{"compound": "GeSb2Te4 (GST124)", "space_group": "No. 119", "method": "PET-MAD-S 1.6 (machine-learned potential)", "remark": "without LO-TO splitting", "highest optical phonon frequency at Γ [cm⁻¹]": 119, "experimental value": "GeSb2Te4 (alloy, R-3m): highest zone-centre phonon 172.5 cm⁻¹ (film, Raman scattering at 633 nm)"}
{"compound": "HfNbO8Si2", "space_group": "No. 3", "method": "DFT-PBE", "formation energy from the elements [eV atom⁻¹]": -2.67}